DFT-r2SCAN run on Zr3Mo2Co2Si2 (P4/nmm) finished: calculated density = 7.32 g cm⁻³, decomposition energy ΔE_d (compound minus competing phases) = 112 meV/atom, atomization energy per atom = 5.72 eV/atom, electronic density of states at the Fermi level N(E_F) = 0.62 per eV per atom
r2SCANh run on perovskite lanthanum titanium trioxide (Pnma, no. 62) finished: mean atomic volume = 12 Å^3/atom [experimental value: volume 12.52 Å³/atom (diffraction)]
DFT-r2SCAN run on manganese platinum oxide MnPtO4 (I4_1md, no. 109), (310) surface plane (remark: may be polar) finished: surface energy per unit area = 1.6 J m⁻²
r2SCAN+rVV10 run on Cu2PSe4F (P-42m, no. 111) finished: mean atomic volume = 21 Å^3/atom
DFT-r2SCAN run on Fe3Co4Al intermetallic (P4/mmm, no. 123) finished: compression modulus = 203 GPa
DFT-HSE06 run on SbB3O6 (C2, no. 5) finished: calculated electronic band gap = 5.2 eV
DFT-r2SCAN run on Cs5GeO3(NH)(NH2) (C2/m, no. 12), gap: HSE06, wavelength: 589, thickness: 500 finished: calculated Kane energy at the minimum direct band gap = 0.09 eV
DFT-r2SCAN run on CoSi (P21/c), (100) surface, no spin finished: surface energy per unit area = 2.1 J m⁻²
DFT-r2SCAN run on columbite titania finished: calculated density = 4.33 g cm⁻³, decomposition energy ΔE_d (compound minus competing phases) = 8 meV/atom, atomization energy per atom = 6.77 eV/atom [experimental value: density 4.37 g/cm³ (srilankite); TiO2 (phase not stated): cohesive energy 6.59 eV per atom (atomization enthalpy at 298 K, from measured heats, thermochemical cycle)]
r2SCAN+rVV10 run on Cu3Ge2Sb5 (I-43m, no. 217) finished: calculated density = 7.52 g cm⁻³, decomposition energy ΔE_d (compound minus competing phases) = 300 meV/atom, atomization energy per atom = 3.15 eV/atom, electronic density of states at the Fermi level N(E_F) = 0.39 per eV per atom
r2SCAN+rVV10 run on silver ruthenium sulfide AgRuS3 (R-3c, no. 167) finished: E_form = -0.1 eV/atom
r2SCAN+U run on magnesium nickel manganese oxide Mg4NiMn3O8 (C2/m, no. 12), (010) surface plane finished: surface energy per unit area = 2.2 J m⁻²
r2SCAN+rVV10 run on bismuth niobium oxide Bi2NbO5 (P-1, no. 2) finished: mean atomic volume = 15 Å^3/atom
DFT-r2SCAN run on SrTaSO7 (Cm, no. 8) finished: calculated density = 5.35 g cm⁻³, decomposition energy ΔE_d (compound minus competing phases) = 120 meV/atom, atomization energy per atom = 5.68 eV/atom
r2SCAN+rVV10 run on vanadium chromium cobalt arsenide VCr2CoAs3 (C2/m, no. 12) finished: E_form = -0.3 eV/atom
DFT-r2SCAN run on GdFe5Al4 intermetallic (Pmmm, no. 47) finished: calculated density = 6.26 g cm⁻³, decomposition energy ΔE_d (compound minus competing phases) = 246 meV/atom, atomization energy per atom = 4.24 eV/atom, electronic density of states at the Fermi level N(E_F) = 0.63 per eV per atom